Computed values

When InTi2C [R3m] is calculated with PBEsol, the density of states within about 0.2 eV of the Fermi energy is 0.322 states/eV per atom and the Fermi-surface average of vF is 4.281 10⁵ m/s.
We ran r2SCAN on tetragonal germanium dioxide (+1.5% shear strain between [001] and [100]) and found that its strain energy per atom is 1.044 meV/atom and its stress in shear is 2.386 GPa.
When δ-tungsten carbide (+3% biaxial strain in the (11-20) plane) is calculated with HSE06 (remark: without LO-TO splitting), the top zone-centre optical mode is 614 1/cm.
When the titanium tantalum boride TiTaB2 [Amm2] is calculated with r2SCAN+rVV10, the density of states within about 0.2 eV of the Fermi energy is 0.359 states/eV per atom, the Fermi-surface average of vF is 4.981 10⁵ m/s, the intraband plasma frequency ωp (isotropic average) is 5.014 eV and the direction-averaged resistivity scaling figure of merit (ρ0λ) is 10.99 10⁻¹⁶ Ω m².
Experiment gives unstrained SiS2 (bulk chain structure of edge-sharing tetrahedra, Ibam) a highest zone-centre phonon of 630 cm⁻¹ (Raman). We ran PBEsol+D3(BJ) on orthorhombic silicon disulfide (-1.5% uniaxial strain along [100]) (remark: doubtful: it relaxed to a cell whose proportions differ from the given one's by over 8%; without LO-TO splitting) and found that its top zone-centre optical mode is 617 1/cm.
When wakefieldite (yttrium orthovanadate) (+1.5% shear strain between [001] and [100]) is calculated with MACE-MPA-0+D3(BJ) (machine-learned potential), the strain energy per atom is 0.388 meV/atom and the stress in shear is 0.608 GPa.
We ran HSE06 on In3BP4 [R3m] and found that its volume per atom is 22.2 Å3/atom.
When the hafnium vanadium phosphide Hf3VP4 [P3m1] is calculated with PBEsol, the density of states within about 0.2 eV of the Fermi energy is 0.569 states/eV per atom, the DOS spin polarization near EF is 15.48 %, the modulus of rigidity (Hill average) is 86.87 GPa, the VRH-averaged elastic modulus E is 219.5 GPa, the elastic stiffness coefficient c11 is 222.7 GPa and the elastic stiffness coefficient c12 is 109.3 GPa.
Measurements on unstrained BaZrO3 (Pm-3m) find an electronic permittivity of 4. When cubic perovskite barium zirconate (+2% uniaxial strain along [001]) is calculated with LDA, the one-third of the trace of the high-frequency dielectric tensor is 4.923, the mean long-wavelength refractive index is 2.219 and the signed birefringence (nε − nω) is -0.009.
We ran LDA (VWN) on the W-Pd compound WPd3 [I4/mmm] and found that its density of states within about 0.2 eV of the Fermi energy is 0.671 states/eV per atom and its Fermi-surface average of vF is 3.875 10⁵ m/s.
When MgSiF6 (magnesium hexafluorosilicate) [Fm-3m] is calculated with SevenNet-0 (machine-learned potential), the lowest ω_opt(Γ) (< 0 if imaginary) is -59.66 1/cm.
We ran PBEsol on ordered Fe3Al0.5Ga0.5Si2 [I4/mmm] and found that its density of states within about 0.4 eV of the Fermi energy is 0.634 states/eV per atom, its modulus of rigidity (Hill average) is 139.4 GPa, its VRH-averaged elastic modulus E is 350.5 GPa, its highest phonon frequency at q = 0 for the cell used in the calculation is 436.8 1/cm, its alloy formation enthalpy from the P4/mmm parent compounds Fe3AlSi2 and Fe3GaSi2 is -1.261 meV/atom and its Poisson's ratio (Voigt–Reuss–Hill average) is 0.257.
We ran HSE06 on MoSrAsO6 [P312] and found that its density of states within about 0.2 eV of the Fermi energy is 0.233 states/eV per atom.
When the Fe-Ru-Co-Ga compound Fe2RuCo3Ga6 [C2/m] is calculated with SOGGA11, the ΔHf is -0.20 eV/atom.
When the barium yttrium oxide Ba2Y2O5 [C2/m] is calculated with EV93, the electron band mass is 0.73 m_e.
We ran HSE06 on GaGeP [P3m1] (+3% shear strain between [0001] and [11-20]) (remark: without LO-TO splitting) and found that its top zone-centre optical mode is 384 1/cm.
In the lab, Ru (P63/mmc) shows a volume of 13.55 Å³/atom (diffraction). When Ru (ruthenium) is calculated with HSE06, the volume per atom is 13.2 Å3/atom.
We ran PET-MAD-S 1.6 (machine-learned potential) on the rubidium potassium sodium fluoride Rb2K3NaF6 [C2] (remark: doubtful: the cell and its end members may not have kept one structure) and found that its alloy formation enthalpy from the Immm parent compounds RbNa2F3 and RbK2F3 is 15.86 meV/atom.
We ran r2SCAN on ordered Mg0.5Zn0.5SnTe2 [C2/m] and found that its density of states within about 0.2 eV of the Fermi energy is 0.154 states/eV per atom.
When the nickel germanide Ni7Ge [Fm-3m] is calculated with RPA@PBEsol (remark: doubtful: it includes the strain energy of another functional's geometry), the ΔHf is -0.10 eV/atom.
We ran r2SCAN on ordered Cd0.5Hg0.5Te [Pmn2_1] and found that its lowest ω_opt(Γ) (< 0 if imaginary) is 18.47 1/cm, its directionally averaged lattice thermal conductivity κL at 300 K is 1.135 W/(m·K) and its direction-averaged lattice contribution to the thermal conductivity at 300 K with every element isotopically pure is 1.139 W/(m·K).
We ran PBEsol on the Ba-Sr-Pd-Al compound BaSrPdAl [R3m] and found that its density of states within about 0.2 eV of the Fermi energy is 0.945 states/eV per atom, its Fermi-surface average of vF is 3.206 10⁵ m/s, its modulus of rigidity (Hill average) is 4.08 GPa, its VRH-averaged elastic modulus E is 11.48 GPa, its elastic stiffness coefficient c11 is 35.97 GPa and its elastic stiffness coefficient c12 is 31.41 GPa.
We ran optB88-vdW on AlInGa4P2Sb4 [Cm] and found that its computed E_gap is 0.00 eV.
We ran PET-OMAD-S (machine-learned potential) on Sn2PbZnP3Sb [P1] (+1% biaxial strain in the (100) plane, other dimensions held) and found that its strain energy per atom is 1.620 meV/atom and its mean in-plane stress σ∥ (positive = tensile) is 0.942 GPa.
We ran HSEsol on Pt3Ti3Ge2Si [I-4m2] and found that its computed E_gap is 1.63 eV.
We ran HSE06 on ordered In0.5Ga0.5As0.5Sb0.5 [P2_1/m] and found that its lowest ω_opt(Γ) (< 0 if imaginary) is 19.34 1/cm.
We ran PBEsol on the Y-Zn-Al compound Y2ZnAl3 [P3m1] and found that its bulk modulus K is 79 GPa.
When TaAlW2 [Fm-3m] is calculated with PBEsol, the volume per atom is 15.9 Å3/atom.
We ran r2SCAN on SrTa2O6 (strontium metatantalate) [P4/mmm] (remark: without LO-TO splitting) and found that its top zone-centre optical mode is 906 1/cm.
We ran TM on the Y-Pt-Ag compound Y2PtAg [P4/mmm] and found that its ΔHf is -0.68 eV/atom.
We ran r2SCAN on MgZn7S5Se3 [P3m1] and found that its volume per atom is 21.1 Å3/atom.
We ran PET-OMat-S (machine-learned potential) on Au2TiAl [Fm-3m] (on the lattice of Zr2TiAl) and found that its lowest ω_opt(Γ) (< 0 if imaginary) is 44.00 1/cm.